Calculated properties

Bi25O24Cl27 in P1
functional: r²SCAN+rVV10
magnetization M: 0.0 μ_B/atom

Li2BeP4O12 in C2221, #20
functional: HSE06 hybrid DFT
E_form: -2.3 eV atom⁻¹

B-type Sc2O3 in C2/m
functional: r2SCAN meta-GGA
ρ_calc: 4.14 g cm⁻³
energy relative to competing phases: 67 meV per atom
lab value: density = 4.163 g/cm³ (monoclinic)

NiAsP in P2/m, #10
functional: r2SCAN meta-GGA
ρ_calc: 6.08 g cm⁻³
energy relative to competing phases: 34 meV per atom
cohesive energy: 3.96 eV atom⁻¹
density of states at the Fermi energy: 0.29 per eV per atom

CsHf3TlBi4 in P6/mmm, #191, no spin
functional: r2SCAN meta-GGA
ρ_calc: 9.15 g cm⁻³
cohesive energy: 3.65 eV atom⁻¹
density of states at the Fermi energy: 1.14 per eV per atom

K2Cu2TiSe4 in P222, #16
functional: r2SCAN meta-GGA
magnetization M: 0.0 μ_B/atom

kyawthuite (BiSbO4)
functional: DD-r²SCANH with spin-orbit coupling
computed bandgap: 4.8 eV

La2Pt5Si3 in Ibam, #72
functional: r2SCAN meta-GGA
magnetization M: 0.0 μ_B/atom

MgSO4 in I-4
functional: HSE06 hybrid DFT
computed smallest direct gap: 7.38 eV
ρ_calc: 1.88 g cm⁻³
lab value: MgSO4 (orthorhombic, Cmcm): density = 2.96 g/cm³

Ca5Fe3O12 in P1, #1
functional: r2SCAN meta-GGA
E_form: -2.3 eV atom⁻¹

(H3O)H2SO4(HSO4)·H2O in P1, no spin
functional: r2SCAN meta-GGA
computed smallest direct gap: 6.42 eV

FeVCl2F4 in P42nm, #102
functional: r²SCAN+U
ρ_calc: 3.50 g cm⁻³
energy relative to competing phases: 60 meV per atom

AlVO4 in P-1, #2, element: Li
functional: r2SCAN meta-GGA
mean binding energy of lithium atoms occupying interstitial voids: 1.75 eV atom⁻¹
V_avg for Li intercalation: 1.75 V
volumetric swelling on lithium uptake: -0.6 %
lithium uptake in atoms per formula unit: 0.33
energy of the Li-filled structure relative to competing phases: 66 meV per atom

Li3BiF6 in P21/m, #11
functional: HSE06 hybrid DFT
computed bandgap: 6.5 eV

VCl3 in R-3, #148
functional: r²SCAN+rVV10
average volume per atom: 23 Å³/atom
lab value: volume = 22.62 Å³/atom (diffraction)

AlSCl in Pca21, #29, start: r²SCAN
functional: G0W0 from r²SCAN
smallest direct energy gap from single-shot GW with r²SCAN orbitals and eigenvalues: 7.04 eV
lowest direct bandgap relative to the fundamental bandgap (one-shot GW from r2SCAN): 0.06 eV